Simulation summary

Within PBE, CdZnSiO₄ (space group Pmma) is found to have a formation energy of -1.66 eV/atom. Within r2SCAN, HfWN₂ (space group P-6m2) (uniaxial strain ε = +3% along [1-100]) is found to have a volume of 11.1 Å³/atom. Sr₂TiRuO₆ (space group P4/mmm) was studied in PBE, where its density of states within about 0.2 eV of the Fermi level equals 0.385 states/eV per atom. AsGa₂AlN₄ (space group P-42m) was studied in PET-OMat-S (machine-learned potential), where its lowest optical phonon at the zone centre (negative if imaginary) equals 146.1 cm⁻¹. ZrMoN₂ (space group P-3m1) (+1.5% (0001) biaxial strain) was studied in PBEsol, where its lattice constant a equals 2.977 Å, its lattice constant c equals 5.749 Å, its density equals 8.096 g/cm³, its mean distance to the nearest neighbour equals 2.218 Å, its shortest distance from N to its first shell of neighbours equals 2.195 Å and its longest distance from N to its first shell of neighbours equals 2.288 Å. Fe₂Al (space group Cmmm) was studied in PET-OMat-S (machine-learned potential), where its volume equals 12.5 Å³/atom. Mn₆IrPd (space group P-6m2) (under uniaxial strain of +1.6% in the [0001] direction, other dimensions fixed) was studied in PBE, where its density of states within about 0.2 eV of the Fermi level equals 0.811 states/eV per atom, its energy relative to the unstrained cell equals 4.957 meV/atom and its uniaxial stress, positive in tension equals 8.216 GPa. As measured, GeO2 (P42/mnm) at ambient pressure has an electronic permittivity of 4.4 (along c). As measured, GeO2 (tetragonal, rutile, P42/mnm) at ambient pressure has a refractive index of 2.05. Within PBEsol, rutile GeO₂ (pressurized to 7.5 GPa) is found to have a lowest optical phonon at the zone centre (negative if imaginary) of 137.4 cm⁻¹, a mean electronic relative permittivity of 4.255 and a long-wavelength refractive index (mean over directions) of 2.063. Within PET-OMat-S (machine-learned potential), YMn₂Sb₂ (space group P-3m1) is found to have a volume of 24.4 Å³/atom. W3Pt (space group Pm-3m) was studied in MACE-MPA-0 (machine-learned potential), where its volume equals 15.7 Å³/atom. Within PBEsol, NiAgIn2 (space group P2/m) is found to have a density of 8.541 g/cm³, a mean distance to the nearest neighbour of 2.656 Å, a lattice constant a of 5.574 Å, a lattice constant b of 4.467 Å, a β of the conventional cell of 91.11 ° and a mean distance from the Ag site to its 10 nearest neighbours of 2.775 Å. Within PBEsol, Pt₄Ni₂Ge₂Si (space group Amm2) (-1% (001) biaxial strain) is found to have a lattice constant a of 3.475 Å, a lattice constant b of 10.98 Å, a lattice constant c of 6.518 Å, a density of 14.30 g/cm³, a mean distance to the nearest neighbour of 2.402 Å and a shortest distance from Si to its first shell of neighbours of 2.387 Å.